Calculated properties

## TaRu3Si2 (P4/mmm)
DFT-PBEsol results
Voigt–Reuss–Hill shear modulus: 101.8 GPa
VRH Young's modulus: 271.8 GPa
elastic tensor component C11: 468.4 GPa
elastic tensor component C12: 156.8 GPa
elastic tensor component C13: 206.9 GPa
elastic tensor component C33: 404.8 GPa

## Ba8AuN2 (C2/m), Sr_Ba (6-fold site), 6.25% Sr doping
DFT-PBEsol results
DOS near EF (about ±0.4 eV): 0.913 states/eV per atom

## enargite-type Cu3SbS4, Au_Sb, 1 out of 4
DFT-HSE06 results
remark: doubtful: the cell isn't fully relaxed
DOS near EF (about ±0.4 eV): 0.180 states/eV per atom

## In3SbSe2 (I4/mmm), In_Sb^{×}, supercell of 30 atoms
HSE12s results
DOS near EF (about ±0.4 eV): 0.270 states/eV per atom

## PdN2O6 (P2_1/c), two-dimensional (2D) nanosheet, 2-layer slab
v2-sregTM results
electron affinity χ: 5.30 eV

## Li2PtAl(110) surface (F-43m), 10.6-Å-thick slab
HSE12s results
calculated band gap Eg: 0.00 eV

## SrCuGe (P-6m2), (11-20) surface, 12.5 Å film
DFT-r2SCAN results
remark: doubtful
DOS near EF (about ±0.2 eV): 0.494 states/eV per atom

## WSn3S4Se4 (Cm), V_S^{×} (site 2 of 3), supercell of 24 atoms
DFT-r2SCAN results
largest displacement magnitude among host-lattice atoms: 0.718 angstrom

## Nb2IrSi2(100) surface (P4/mbm), 6.1-Å-thick slab
r2SCAN+SOC results
E_surf: 2.38 J/m²

## Hf4Zr2TiN7 (R3m)
vdW-DF3-opt1 results
remark: doubtful: it includes the strain energy of another functional's geometry
heat of formation: -2.01 eV atom⁻¹

## Zr2Ti3RuN6(010) surface (C2/m), 4.6-Å-thick slab
DFT-HSE06 results
work function Φ: 3.03 eV

## Mg5Rh6Bi(010) surface (Cmmm), 19.8-Å-thick slab
DFT-r2SCAN results
DOS near EF (about ±0.2 eV): 0.398 states/eV per atom

## ScNi2Cu4(101) surface (I4/mmm), 7.4-Å-thick slab
DFT (LDA) results
work function Φ: 5.00 eV

## SrYAgSe3 (P2_1/m), V_Y^{×}, supercell of 24 atoms
r2SCAN+rVV10 results
calculated widest band gap in the vicinity of the Fermi level: 1.530 eV
calculated HOMO-LUMO gap: 0.000 eV

## Co2Pt6Ni(010) surface (Fmmm), 22.5-Å-thick slab
DFT-PBEsol results
E_surf: 1.99 J/m²

## fcc cobalt metal
DFT-PBEsol results
DOS near EF (about ±0.4 eV): 1.132 states/eV per atom
spin polarization near the Fermi level: -60.79 %
largest atomic spin magnetic moment: 1.656 Bohr magnetons
measured: Co (cubic close-packed (fcc), nanocrystalline, Fm-3m): ordered moment 1.8 μB (film, 21.6 nm, for Co, 300 K, SQUID magnetometry)